{"formula": "Au₂Na", "sg": "Fd3̄m, cubic", "case": "keeping the Au₂Bi lattice", "xc": "GGA-PBEsol", "Poisson's ratio (Hill)": 0.330, "longitudinal wave velocity of the polycrystalline aggregate [km/s]": 2.955, "transverse acoustic velocity vT in polycrystalline form [km/s]": 1.487, "Debye temperature from elastic constants [K]": 180.3}
{"formula": "Na₂Te", "sg": "Fm3̄m, cubic", "xc": "LDA", "Poisson's ratio (Hill)": 0.276, "longitudinal wave velocity of the polycrystalline aggregate [km/s]": 3.505, "transverse acoustic velocity vT in polycrystalline form [km/s]": 1.951, "Debye temperature from elastic constants [K]": 208.1}
{"formula": "cubic RbGeI₃", "xc": "RPBE", "Poisson's ratio (Hill)": 0.262, "longitudinal wave velocity of the polycrystalline aggregate [km/s]": 2.632, "transverse acoustic velocity vT in polycrystalline form [km/s]": 1.494, "Debye temperature from elastic constants [K]": 137.7}
{"formula": "diamond cubic Si", "sg": "Fd-3m", "xc": "GGA-PBE", "Poisson's ratio (Hill)": 0.214, "empirical Vickers hardness estimate [GPa]": 9.450, "longitudinal wave velocity of the polycrystalline aggregate [km/s]": 8.684, "transverse acoustic velocity vT in polycrystalline form [km/s]": 5.239, "Debye temperature from elastic constants [K]": 630.6, "experimental value": "Poisson's ratio 0.223 (isotropic average of measured elastic constants), microindentation hardness 1100 kgf/mm² (293 K, as cast), longitudinal speed of sound 9 km/s (293 K), transverse speed of sound 5.35 km/s (298 K, isotropic average from elastic moduli), Debye temperature 647 K"}